According to HSE06, orthorhombic WTa3C4 [Amm2, #38] has a computed energy band gap of 0.00 eV.
According to PBEsol+D3(BJ), Ag3H2F [Immm] (at 1.5 GPa) has a computed energy band gap of 0.00 eV.
At the revTPSS level, Nb2Ti3Ir [R-3m] (on the lattice of Zr2Ti3Ir) shows a computed energy band gap of 0.00 eV.
At the PBEsol+DMFT level, CdNi2AuN [P4/mmm] shows a computed energy band gap of 0.00 eV.
At the HSE03 level, SrAu2Te2 [I4/mmm] shows a computed energy band gap of 0.25 eV.
At the N12-SX level, tetragonal TiSiC2 [P-4m2, #115] (uniaxially strained by +2.4% along [100]) shows a computed energy band gap of 1.73 eV.
At the HSE06 level, triclinic Mg6SO3Se2 [P1, #1] (+2% biaxial strain parallel to (100)) shows a computed energy band gap of 2.57 eV.
According to r²SCAN0+SOC, Li2CdSiSeTe3 [Cm] has a computed energy band gap of 2.82 eV.
According to r²SCAN+D4, rhombohedral In2O3 [R-3, #148] has a computed energy band gap of 1.81 eV. Experimentally, In2O3 (cubic, Ia-3) has a band gap of 2.6 eV (indirect, forbidden).
At the r²SCAN level, Sc4PdNi2Cu [R-3m] shows a computed energy band gap of 0.00 eV.
According to HSEsol+SOC, tetragonal IrNiCu4 [P4/mmm, #123] has a computed energy band gap of 0.00 eV.
According to HSE06, rhombohedral CaLa2Ir [R-3m, #166] has a computed energy band gap of 0.00 eV.
At the SCAN+rVV10 level, 1T-HfSe2 [P-3m1, #164] shows a computed energy band gap of 0.73 eV. Experiment gives it a band gap of 1.13 eV (1T octahedral layered).
At the HSE06 level, rhombohedral Ti3N [R-3c, #167] shows a computed energy band gap of 0.00 eV.
According to HSE06, Cr5Cu [P2/m] has a computed energy band gap of 0.00 eV.
At the HSE06 level, orthorhombic BaCaAuAg [Amm2, #38] shows a computed energy band gap of 0.00 eV.